First-principles data

orthorhombic Co8ZnInAl6 (space group Fmmm, orthorhombic) by MACE-MPA-0 (machine-learned potential) -> K0 176 GPa
triclinic C11H8BrN3O (space group P-1, triclinic), pressurized to 4 GPa by r²SCAN+D3(BJ) -> computed direct band gap 2.215 eV
tetragonal NaScSn2O6 (space group P4/mmm, tetragonal) by DFT-r2SCAN -> ρ_calc 5.295 g/cc, mean nearest-neighbor separation 2.145 angstrom, a-axis lattice constant 3.959 angstrom, unit-cell parameter c 8.031 angstrom, ⟨dNN⟩ (Sc site, 12-fold coordination) 2.653 angstrom
rhombohedral BaNbSb2 (space group R-3m, rhombohedral) by PET-OMAD-S (machine-learned potential) (remark: without LO-TO splitting) -> maximum zone-center phonon frequency (no LO-TO splitting) 191 1/cm
tetragonal Y4BiS3 (space group I4/mmm, tetragonal) by PET-OMat-S (machine-learned potential) -> G_Hill 35.51 GPa, isotropic Young's modulus in the Voigt–Reuss–Hill (VRH) scheme 92.39 GPa, c11 181.9 GPa, c12 21.69 GPa, c13 24.11 GPa, c33 191.9 GPa
ilmenite-type zinc metastannate (space group R-3, rhombohedral), pressurized to 10 GPa by SevenNet-0 (machine-learned potential) -> atomic volume 11 Å^3/atom
monoclinic Pd3Si4 (space group C2/m, monoclinic), (001) biaxial strain, ε∥ = +2%, ε⊥ = 0 by N12 -> density of states within about 0.2 eV of the Fermi energy 0.363 states/eV per atom
fluorite-type lead dioxide by DFT (LDA) (remark: doubtful: it includes the strain energy of another functional's geometry) -> energy relative to the rutile phase 69.52 meV atom⁻¹
monoclinic C3H9ClSi (space group P21/m, monoclinic), +1% biaxial strain parallel to (100) by rVV10 -> atomic volume 11 Å^3/atom; vs experimental value: unstrained C3H9ClSi (P21/m): volume = 11.72 Å³/atom (157 K, diffraction)
UNiSb2 (space group P4/nmm) by DFT-r2SCAN (remark: not the ground state; doubtful; without LO-TO splitting) -> maximum zone-center phonon frequency (no LO-TO splitting) 198 1/cm
orthorhombic PbZn2O3 (space group Immm, orthorhombic), pressurized to 10 GPa by AM05 -> harmonic average of the effective mass of holes over crystal directions 0.693 m₀
cubic uranium dodecaboride (space group Fm-3m, cubic) by DFT-PBEsol -> atomic volume 8 Å^3/atom; vs experimental value: volume = 8.01 Å³/atom (diffraction)
rhombohedral vanadium aluminum carbide (space group R3m, rhombohedral) by PET-OMat-S (machine-learned potential) -> elastic Debye temperature θD 725.1 K; vs experimental value: V2AlC (211 MAX phase, P63/mmc): Debye temperature = 681 K (calorimetric)
orthorhombic Hf3SiO (space group Cmcm, orthorhombic) by DFT-HSE06 -> computed VBM–CBM gap 0.0 eV
tetragonal CsKSe (space group P4/nmm, tetragonal), fixed CsTlSe cell by M08-HX -> onset of the high-absorption region (α ≥ 10/μm) 5.106 eV, optical reflectivity at a wavelength of 589 nm 8.640 %, index of refraction n for 589 nm light 1.833, extinction coefficient κ (λ = 589 nm) 0.000, index of refraction n for 193 nm light 2.626, extinction coefficient κ (λ = 193 nm) 1.313
hexagonal Pt2Zn4GaSi (space group P-6m2, hexagonal) by DFT-PBEsol -> atomic volume 15 Å^3/atom